First-principles data

Cu3WSbTe3 [R3m, no. 160] | hybrid DFT (HSE06) | theoretical E_gap 0.92 eV
Be2SiC2 [P-4m2, no. 115] | hybrid DFT (HSE06) | theoretical E_gap 1.54 eV
Rb2CdGeS4 [Pca21, no. 29] | hybrid DFT (HSE06) | theoretical E_gap 3.35 eV
InSbS [C2/m, no. 12] | hybrid DFT (HSE06) | theoretical E_gap 1.41 eV
W2MoO7F2 [C2, no. 5] | DFT (r2SCAN) | theoretical E_gap 0.00 eV
Li6SbTe2 [P-3m1, no. 164] | r2SCAN+D4 | theoretical E_gap 0.00 eV
As2O2S [P1, no. 1] | hybrid DFT (HSE06) | theoretical E_gap 3.25 eV
Bi2WO6 [Pca21] | G0W0 with spin-orbit coupling | theoretical E_gap 3.66 eV
Ba2Ca2Zn3As3F5 [P4/nmm, no. 129] | hybrid DFT (HSE06) | theoretical E_gap 1.38 eV
MoB2S4 [P-6m2, no. 187] | hybrid DFT (HSE06) | theoretical E_gap 1.98 eV
HfP2O7 [P-1] | hybrid DFT (HSE06) | theoretical E_gap 7.35 eV
Y2O(TeO3)2 [P42/ncm, no. 138] | DFT (r2SCAN) | theoretical E_gap 2.61 eV
Rb2Te2 [Pbam], start: r²SCAN | GW (G₀W₀@r2SCAN) | theoretical E_gap 1.74 eV
Na4InGa3Bi2Sb14 [Pm] | hybrid DFT (HSE06) | theoretical E_gap 0.61 eV
KBaPb2Hf2TiTaS12 [P-1, no. 2] | hybrid DFT (HSE06) | theoretical E_gap 1.44 eV
Cu3PaSe4 [P-43m, no. 215] | hybrid DFT (HSE06) | theoretical E_gap 1.36 eV
ZnCo2O4 [Fd-3m] | r2SCAN+U+rVV10 | theoretical E_gap 2.62 eV; vs observed: ZnCo2O4 (Fd-3m): band gap = 1.3 eV (film, x-ray photoemission and absorption with optical spectroscopy)
LaB3O6 [R3, no. 146] | hybrid DFT (HSE06) | theoretical E_gap 7.25 eV
Cs2NaErF6 [Fm-3m, no. 225] | hybrid DFT (HSE06) (remark: 4f levels left out) | theoretical E_gap 9.31 eV
Cs8In27Sb19 [R3, no. 146] | hybrid DFT (HSE06) | theoretical E_gap 0.46 eV
CeTaO4 [P21/c, no. 14] | hybrid DFT (HSE06) | theoretical E_gap 3.68 eV
CdSb2O4 [P42/mbc, no. 135] | hybrid DFT (HSE06) | theoretical E_gap 3.73 eV
Tl4Zr3Se8 [R-3m] | hybrid DFT (HSE06) | theoretical E_gap 0.13 eV
Nb8CuCd [P4mm, no. 99] | DFT (r2SCAN) | theoretical E_gap 0.00 eV
AlTaO4 [Pbcn] | hybrid DFT (HSE06) | theoretical E_gap 5.02 eV
Zr2Ta2O9 [Pm, no. 6] | hybrid DFT (HSE06) | theoretical E_gap 3.90 eV
Ge3AsP3 [Pnma, no. 62] | hybrid DFT (HSE06) | theoretical E_gap 1.45 eV
Cs4Te3O9 [C2] | hybrid DFT (HSE06) | theoretical E_gap 3.65 eV
In3GeO6 [Cmc21, no. 36] | DFT (r2SCAN) | theoretical E_gap 0.00 eV
CsHg3Cd3GeAs3Se12 [R3, no. 146] | hybrid DFT (HSE06) | theoretical E_gap 2.36 eV
LiVO3 [R3c, no. 161] | DD-RSH-CAM | theoretical E_gap 4.66 eV; vs observed: LiVO3 (C2/c): band gap = 3.1 eV (powder, 295 K, diffuse reflectance)
K8Sr4Hg4BiSb3As4 [Pm, no. 6] | hybrid DFT (HSE06) | theoretical E_gap 0.48 eV